Calculated properties

[r2SCAN+rVV10] ZnInAsSe (space group R3m): E_b (hydrogenic donor) = 6.0 meV, effective Bohr radius of a hydrogenic donor = 96.5 Å, static relative permittivity ε_r screening a point charge = 12.4
[r2SCAN+rVV10] Sc₂CoSn₆ (space group Cmmm): shear modulus μ = 46 GPa, Young's modulus E = 115 GPa
[r2SCAN] InZr2Te4 (space group P2/m): magnetization M = 0.0 μB/atom
[r2SCAN+rVV10] ZnInGaO4 (space group R3m): incompressibility = 185 GPa
[r2SCAN+rVV10] Ta₃Te₂ (space group I4/mmm), (001) surface plane: WF = 3.8 eV
[r2SCAN] orthorhombic nickel germanide (space group Pnma), (011) surface plane: E_ad of O using r²SCAN = 0.62 eV, E_ad of C using r²SCAN = 3.31 eV, r²SCAN adsorption energy difference ΔE_C* − ΔE_O* = 2.69 eV
[PBEsol] W₂Si (space group Fddd), (133) surface plane: specific surface energy = 2.8 J/m²
[r2SCAN+U] La16YNi7Ir8O48 (space group P-1): shear modulus μ = 54 GPa, Young's modulus E = 146 GPa
[r2SCAN] LiBiSi2O6 (space group C2/c): optical dielectric constant calculated with r2SCAN = 3.24
[r2SCAN] CsCuZrSe3 (space group Cmcm), (010) surface: ionization potential = 1.6 eV
[r2SCANh] BiGa₁₇O₁₈(AsO₄)₆ (space group P1): heat of formation = -1.8 eV/atom
[HSE06] Ba₂CaMoO₆ (space group Fm-3m): mean atomic volume = 15 Å³ per atom [experimental value: volume 14.71 Å³/atom (diffraction)]
[r2SCAN] BaMgO₂ (space group Pnma): mean atomic volume = 15 Å³ per atom
[an optimally tuned hybrid (PBE-based)] Sc₆MoO₁₂ (space group R-3): tuned short-range exact-exchange admixture = 26.3 %, ⟨r²⟩ − ⟨r⟩² of the Wannier function used for tuning = 1.11 Å²
[r2SCAN+rVV10] Na₂₄Er₇InBr₄₈ (space group P-1): mean atomic volume = 28 Å³ per atom
[r2SCAN+rVV10] K₂AuZn (space group R3m): incompressibility = 12 GPa